First-principles data

monoclinic Nb4Ru5Ag (No. 12)
functional: GGA-PBEsol
energy of formation: -0.10 eV per atom

orthorhombic LiGe2P3 (No. 44)
functional: PET-OMAD-S (machine-learned potential)
bulk modulus: 55 GPa

tetragonal LaCoAs (No. 109)
functional: GGA-PBEsol
energy of formation: -0.88 eV per atom

TiAl7 (Fm-3m), -1% biaxial strain in the (001) plane
functional: PET-OMat-S (machine-learned potential)
volume: 16.1 Å³ per atom

orthorhombic CsNaBi2Ti4O12 (No. 38), -1.5% biaxial strain parallel to (001)
functional: MACE-MPA-0 (machine-learned potential)
volume: 14.5 Å³ per atom

monoclinic TaNb3C4 (No. 11), pressure: 3 GPa
functional: PET-OMat-S (machine-learned potential)
volume: 11.3 Å³ per atom

KIrSe2 (P-3m1)
functional: HSE
volume: 23.1 Å³ per atom

orthorhombic Zr2Te (No. 63), -1.5% biaxial strain parallel to (010)
functional: r²SCAN
density of states within about 0.2 eV of the Fermi level: 0.567 states/eV per atom
energy relative to the unstrained cell: 5.887 meV/atom
mean in-plane stress, positive in tension: -2.862 GPa

tetragonal Hg3SnSe2Te2 (No. 123)
functional: LDA (VWN)
density of states within about 0.2 eV of the Fermi level: 0.434 states/eV per atom

Ta4N5 (I4/m), -3% biaxial strain in the (100) plane
functional: r²SCAN
lattice constant c: 4.144 Å
density: 13.60 g/cm³
mean distance to the nearest neighbour: 2.067 Å
shortest distance from Ta to its first shell of neighbours: 2.042 Å
longest distance from Ta to its first shell of neighbours: 2.242 Å
strain normal to the (100) plane: 2.023 %
experimental value: unstrained Ta4N5 (tetragonal, I4/m): a = 6.84, c = 4.241 Å

orthorhombic Ag2CuF4 (No. 64), +1% biaxial strain parallel to (001)
functional: HSE
largest spin moment on one atom: 0.768 μB

rhombohedral GeSb (No. 160), with the lattice vectors of SiSb
functional: optB88-vdW
density of states within about 0.2 eV of the Fermi level: 0.115 states/eV per atom

Sc6RuSe2 (P-62m), at 12 GPa
functional: r²SCAN+rVV10
density of states within about 0.2 eV of the Fermi level: 0.821 states/eV per atom

Pb2CdSnTe4 (Cmmm)
functional: HSE
computed band gap: 0.00 eV

monoclinic C10H8N6 (No. 4), pressure: 1 GPa
functional: r²SCAN+D3(BJ)
volume: 9.5 Å³ per atom
experimental value: C10H8N6 (P21) at ambient pressure: volume 9.85 Å³/atom (296 K, diffraction)

tetragonal ZrCrIr6 (No. 123)
functional: DFT-LDA
elastic constant C13: 250.2 GPa
elastic constant C33: 537.8 GPa
elastic constant C44: 260.5 GPa
largest spin moment on one atom: 0.522 μB
magnetocrystalline anisotropy (positive for an easy axis): -0.057 meV/atom
magnetocrystalline anisotropy per volume (positive for an easy axis): -0.646 MJ/m³